Simulation summary

Compound; Symmetry; System; measured; Theory; Remark; Result
In2YCsI4Br2; #1; -; -; PBEsol; -; "one-third of the trace of the high-frequency dielectric tensor 4.457; static refractive index n(0) averaged over directions 2.111"
SnCa2Se2S; #44; -; -; r2SCAN; -; "one-third of the trace of the high-frequency dielectric tensor 8.931; static refractive index n(0) averaged over directions 2.988"
α-PbO2-type GeO2; Pbcn; -; "GeO2 (P42/mnm): electronic permittivity = 4.1 (in the basal plane); GeO2 (amorphous): refractive index = 1.607 (at 589 nm)"; PBEsol; -; "one-third of the trace of the high-frequency dielectric tensor 4.590; static refractive index n(0) averaged over directions 2.142"
orthorhombic BaSi2; -; +0.8% biaxial strain in the (010) plane; -; r2SCAN; doubtful; "one-third of the trace of the high-frequency dielectric tensor 10.11; static refractive index n(0) averaged over directions 3.180"
ScCaKF6; #174; -; -; LDA; -; "one-third of the trace of the high-frequency dielectric tensor 2.622; static refractive index n(0) averaged over directions 1.619; refractive index difference ne − no 0.039; lowest optical-branch frequency at the BZ center (negative for an imaginary mode) 91.88 1/cm"
Au2GaScO6; #10; -; -; PBEsol; doubtful; "one-third of the trace of the high-frequency dielectric tensor 6.928; static refractive index n(0) averaged over directions 2.632"
Ir2SbAsSe2; #4; -; -; N12; -; "one-third of the trace of the high-frequency dielectric tensor 17.97; static refractive index n(0) averaged over directions 4.239"
InScCdO4; #74; -; -; r2SCAN; -; "one-third of the trace of the high-frequency dielectric tensor 4.219; static refractive index n(0) averaged over directions 2.054"